First-principles data

r2SCAN meta-GGA run on antimony telluride, two-dimensional (2D) nanosheet, isotropic in-plane strain of +2% finished: E_vac − E_VBM = 5.26 eV
DFT-LDA run on BaO2STi (#25) (remark: doubtful) finished: hole eff. mass (directional harmonic avg.) = 0.399 m0
DFT (PBE) run on MoRe3 (#187) finished: E_f = 0.12 eV/atom
DFT (PBE) run on α-tellurium dioxide finished: lowest ω_opt(Γ) (< 0 if imaginary) = 57.75 1/cm
SevenNet-0 (machine-learned potential) run on trirutile magnesium tantalate, uniaxially strained by -0.8% along [001] finished: mean atomic volume = 11.7 Å^3/atom; vs measured: unstrained MgTa2O6 (P42/mnm): volume 11.38 Å³/atom (diffraction)
MACE-MPA-0+D3(BJ) (machine-learned potential) run on Ba2O9SrTi3 (#38) finished: mean atomic volume = 12.7 Å^3/atom
HSE06 hybrid DFT run on H2MoO6Si (#148) finished: calculated electronic band gap = 2.44 eV
r2SCAN meta-GGA run on N2Rb (#139) finished: electronic density of states near the Fermi level (within about 0.2 eV) = 0.660 states/eV per atom, ⟨v_F⟩ = 3.318 10⁵ m/s
HSE06@PBE run on BaO6PbSn2 (#123), +1.6% [110] uniaxial strain, lateral dimensions fixed finished: calculated electronic band gap = 2.63 eV
PBE+U run on Ag4CoNi3O8 (C2/m) finished: mean atomic volume = 11.0 Å^3/atom
MS2 run on RuNiGeSi (Pmn21), -3% uniaxial strain along [100] finished: calculated electronic band gap = 0.00 eV
DFT (PBEsol) run on CaP2Zn2 (#164), ε_biax = +2% in the (0001) plane, all other strains zero finished: average nearest-neighbor distance ⟨d_NN⟩ = 2.546 angstrom, minimum distance from Ca to its nearest neighbors = 2.939 angstrom, d_max from Ca to its first coordination shell = 2.939 angstrom
PET-OMAD-S+D3(BJ) (machine-learned potential) run on hafnium tetraiodide (#13) finished: lowest ω_opt(Γ) (< 0 if imaginary) = 31.24 1/cm
rVV10 run on 2H-WSe2 (P63/mmc) finished: calculated minimum direct band gap = 1.413 eV; vs measured: smallest direct gap 1.71 eV (2H, 77 K, A exciton transition energy, exciton binding not added)
DFT (PBE) run on Ba4O6Zr (#167) (remark: doubtful: it includes the strain energy of another functional's geometry) finished: E_f = -2.79 eV/atom
PET-OMat-S (machine-learned potential) run on MoO8SiTa2 (#115) finished: lowest ω_opt(Γ) (< 0 if imaginary) = -171.4 1/cm
HSE06 hybrid DFT run on bismuth sulfide, two-dimensional (2D) nanosheet, isotropic in-plane strain of -1% finished: calculated electronic band gap = 2.27 eV
DFT-LDA run on manganese(II) chloride (#12) finished: maximum spin magnetic moment on a single atom = 4.419 μB
PET-OMAD-S+D3(BJ) (machine-learned potential) run on Cd2SeTe (#160) (remark: without LO-TO splitting) finished: highest phonon wavenumber at q = 0 (without LO–TO splitting) = 185 1/cm
DFT-LDA run on potassium hexafluorohafnate (#15), biaxial ε_∥ = +2%, (001) plane (remark: doubtful) finished: hole eff. mass (directional harmonic avg.) = 7.180 m0
DFT (PBE) run on O8SiSnZn4 (#82) finished: electron effective mass m* = 0.27 m0
HSE06@PBE run on hexagonal boron nitride, -2.4% [11-20] uniaxial strain, lateral dimensions fixed finished: calculated electronic band gap = 4.90 eV; vs measured: unstrained BN (hexagonal, P63/mmc): band gap 6.5 eV (approximate value)
DFT (PBE) run on C4Si2TaTi (#156), biaxial ε_∥ = -0.8%, (11-20) plane finished: ε_⊥ (normal to the (11-20) plane) = 0.509 %
DFT (PBE) run on AlGaLaO6Y (#146), biaxial ε_∥ = +1.5%, (0001) plane finished: mean atomic volume = 11.6 Å^3/atom
DFT-LDA run on GeSi4Sn3 (#3), +1.5% [001]/[010] shear strain finished: strain energy = 0.913 meV/atom, shearing stress = 0.791 GPa
GFN1-xTB (tight binding) run on GeSi (#44), biaxial ε_∥ = +0.5%, (010) plane (remark: doubtful: the gap is so narrow that the bands may be inverted) finished: electron effective mass m* = 0.26 m0
optB88-vdW run on Ge2Pb3C3Sn2 (R3m) (remark: doubtful: it includes the strain energy of another functional's geometry) finished: E_f = 0.95 eV/atom
DFT (PBEsol) run on Bi2O5Pb2 (#14) finished: electron effective mass m* = 0.67 m0
SevenNet-l3i5 (machine-learned potential) run on SiO2 (C2/c) finished: mean atomic volume = 15.8 Å^3/atom; vs measured: volume 17.22 Å³/atom (diffraction)
r2SCAN meta-GGA run on Pt2Si3 (P63/mmc) finished: mean atomic volume = 15.9 Å^3/atom
DFT-LDA run on AgAsClIn (#156), biaxial ε_∥ = +2%, (0001) plane finished: strain energy = 5.639 meV/atom, ⟨σ_∥⟩ (tension positive) = 1.669 GPa
GFN1-xTB (tight binding) run on aluminum arsenide, uniaxially strained by -0.75% along [111] finished: mean atomic volume = 21.6 Å^3/atom; vs measured: unstrained AlAs (F-43m): volume 22.67 Å³/atom (diffraction)